Computed values

Q: What does PBEsol give for a (010)-oriented surface of LiC in Immm (slab thickness = 12.1 Å)?
A: The EA is 3.60 eV.

Task: estimate the HSEsol result for beta-Si3N4 in P63/m.
Answer: calculated lowest direct band-gap energy E_dir 5.908 eV
Experiment gives Si3N4 (Fd-3m) a band gap of 5.05 eV.

Task: estimate the PBE result for the (11-20) surface of GeSnC2 in R3m (6.8 Å film).
Answer: surface formation energy 0.58 J m⁻²

Task: estimate the MACE-MPA-0 (machine-learned potential) result for RuO2 (ruthenium dioxide) in I41/amd.
Answer: heat of formation -0.99 eV atom⁻¹
In the lab, RuO2 (tetragonal, P42/mnm) shows a formation enthalpy of -305 kJ/mol (298 K).

Task: estimate the PBE result for a (11-20)-oriented surface of TaC (tantalum carbide) in P63/mmc (slab thickness = 5.6 Å).
Answer: average distance from each atom to its closest neighbor 2.086 angstrom, film thickness t from the outermost nuclear positions 3.776 angstrom and minimum interatomic distance 2.082 angstrom

Task: estimate the PBE+D3(BJ) result for wurtzite magnesium telluride (remark: doubtful: it includes the strain energy of another functional's geometry).
Answer: heat of formation -0.80 eV atom⁻¹
In the lab, it shows a formation enthalpy of -208 kJ/mol (powder, tabulated experimental enthalpy).

Q: What does PBEsol+D3 give for a Li_i^0 center in CdI2-type magnesium bromide (Br-rich chemical potentials, 27 atoms per supercell, biaxial ε_∥ = -0.5% in (0001)) (remark: doubtful: it includes the strain energy of another functional's geometry)?
A: The formation energy E_f is 1.22 eV.

Q: What does HSE06@PBE give for a (110)-oriented surface of zinc-blende indium phosphide in F-43m (slab thickness = 16.6 Å)?
A: The calculated lowest direct band-gap energy E_dir is 1.676 eV.
As measured, bulk InP (sphalerite, F-43m) has a band gap of 1.35 eV (at Γ).

Q: What does r2SCAN give for a Cd_Al center (next to 4 P) in In2Al2P3As in Pmm2 (site fraction 1/8)?
A: The a-axis length is 4.085 angstrom, the b is 8.126 angstrom, the c-axis length is 5.755 angstrom, the average nearest-neighbor distance at the 4-coordinate dopant site is 2.563 angstrom and the relative change in mean atomic volume is 1.329 %.

Task: estimate the r2SCAN+rVV10 result for a sheet of WMoTe4 in Cm (1 layer).
Answer: calculated electronic band gap 1.17 eV

Task: estimate the PBEsol result for Sc4In2Al3GaN10 in Cm.
Answer: mean Al–neighbor distance (6 nearest neighbors) 2.102 angstrom and mean Ga–neighbor distance (6 nearest neighbors) 2.139 angstrom

Task: estimate the MACE-MPA-0 (machine-learned potential) result for a (001)-oriented surface of LuN (lutetium nitride) in Fm-3m (slab thickness = 11.7 Å).
Answer: surface formation energy 1.13 J m⁻²

Q: What does WC give for the (11-20) surface of AlInO3 in R3c (10.3 Å film)?
A: The ionisation energy is 6.59 eV.

Task: estimate the PET-MAD-S 1.6 (machine-learned potential) result for Hg2ZnSeTe2 in I-4m2.
Answer: B_0 44 GPa

Task: estimate the LDA result for the (010) surface of Y2Hf2O7 in C2/m (4.7 Å film).
Answer: ionisation energy 5.14 eV

Q: What does PBE give for an O_N center in wurtzite aluminum nitride (site fraction 1/18)?
A: The a-axis length is 3.142 angstrom, the c-axis length is 5.058 angstrom, the average nearest-neighbor distance at the 4-coordinate dopant site is 1.966 angstrom and the relative change in mean atomic volume is 1.004 %.

Q: What does r2SCAN+rVV10 give for the (11-20) surface of Zn2SSe in R3m (7.8 Å film)?
A: The ionisation energy is 6.15 eV.

Task: estimate the PBE result for Hf8C5 in R-3m.
Answer: near-Fermi-level density of states (DOS, window half-width ≈ 0.4 eV) 0.403 states/eV per atom

Q: What does vdW-DF-cx give for ordered Cs0.75Rb0.25Cl in Im-3m?
A: The direction-averaged hole mass m_h (harmonic mean) is 1.259 m_e, the Hill shear modulus is 13.68 GPa, the Young's modulus E in the Hill approximation is 34.40 GPa, the highest zone-center phonon frequency of the computed cell is 140.1 cm^-1, the excess enthalpy over a mechanical mixture of Pm-3m RbCl and Pm-3m CsCl is 7.110 meV/atom and the ν (Hill average) is 0.257.

Q: What does PBE give for the (100) surface of YScPb in I4/mmm (9.0 Å film)?
A: The surface formation energy is 1.14 J m⁻².

Q: What does optB88-vdW give for a 2D slab of MoSeTe (remark: doubtful)?
A: The EA is 4.93 eV.

Q: What does PBE give for a (001)-oriented surface of ZrGeO4 (zirconium germanate) in I41/a (slab thickness = 13.2 Å)?
A: The EA is 3.56 eV.

Task: estimate the PBE result for a V_As^0 center (next to 6 Te) in As2Sb2SeTe5 in Cm (30-atom supercell).
Answer: mean outward relaxation of the nearest neighbours around the defect 0.181 angstrom and maximum change in position of a host atom 0.379 angstrom

Task: estimate the LDA result for a (11-20)-oriented surface of layered hexagonal scandium nitride (slab thickness = 9.2 Å).
Answer: ionisation energy 3.05 eV

Q: What does PBEsol+D3(BJ) give for a (001)-oriented surface of AuBe in P213 (slab thickness = 4.7 Å) (remark: doubtful)?
A: The near-Fermi-level density of states (DOS, window half-width ≈ 0.2 eV) is 0.271 states/eV per atom.

Q: What does LDA give for Mo3S4Se2 in Cm?
A: The direction-averaged hole mass m_h (harmonic mean) is 0.750 m_e.

Task: estimate the PET-OMat-S (machine-learned potential) result for a Si_Mn^0 center in CaMnSi in P4/nmm (24-atom cell, chemical potentials of the pure elements) (remark: doubtful: it relaxed to a cell whose proportions differ from the given one's by over 8%).
Answer: formation energy E_f 0.58 eV

Q: What does r2SCAN+D3(BJ)-ATM give for a V_Sn^0 center (site 5 of 11) in Os3Sn15O14 in Cm (32-atom supercell)?
A: The calculated largest gap near E_F is 0.546 eV and the calculated HOMO-LUMO gap is 0.200 eV.

Q: What does SevenNet-0 (machine-learned potential) give for a Mn_Re center in ThReB4 in Cmmm (site fraction 1/4)?
A: The ΔE_sub is -0.20 eV.

Q: What does PBE give for a V_W^0 center (site 3 of 3) in HfW5N6 in P-31m (36-atom supercell)?
A: The mean outward relaxation of the nearest neighbours around the defect is 0.033 angstrom and the maximum change in position of a host atom is 0.140 angstrom.

Task: estimate the PBEsol result for a (110) surface slab of NiAl (nickel monoaluminide) (~12 Å thick, outermost Al replaced by Sn).
Answer: electron work function 4.26 eV

Q: What does PET-OMat-S (machine-learned potential) give for SnGeSi in Cm?
A: The atomic volume is 26.4 Å3/atom.